First-principles data

Q: What does GGA-PBEsol give for AlB4Ta (space group No. 191)?
A: The bulk modulus K is 230 GPa.

Task: estimate the r²SCAN+rVV10 result for Ir3Ni3Ti2 (space group No. 99).
Answer: bulk modulus K 263 GPa

Q: What does r²SCAN+rVV10 give for AuLi6Sn (space group No. 166)?
A: The bulk modulus K is 33 GPa.

Task: estimate the r²SCAN+rVV10 result for GaHf (space group No. 123).
Answer: bulk modulus K 125 GPa

Q: What does r²SCAN give for BMoTa (space group No. 127)?
A: The bulk modulus K is 276 GPa.

Task: estimate the r²SCAN result for Cs2HfO3 (space group No. 36).
Answer: bulk modulus K 34 GPa

Task: estimate the r²SCAN+rVV10 result for Ga5GeSb3Te (space group No. 1).
Answer: bulk modulus K 55 GPa

Task: estimate the r²SCAN result for AsRhTb (space group No. 62).
Answer: bulk modulus K 137 GPa

Task: estimate the r²SCAN+rVV10 result for Ag4CdGe2S7 (space group No. 9).
Answer: bulk modulus K 52 GPa

Q: What does r²SCAN+rVV10 give for AgSnY (space group No. 186)?
A: The bulk modulus K is 81 GPa.

Task: estimate the r²SCAN+U result for Mn3V2O8 (space group Cmce).
Answer: bulk modulus K 113 GPa
Experimentally, it has a bulk modulus of 116 GPa (high-pressure XRD to 12 GPa).

Task: estimate the r²SCAN result for Ca7Sc16Se32Zn (space group No. 12).
Answer: bulk modulus K 50 GPa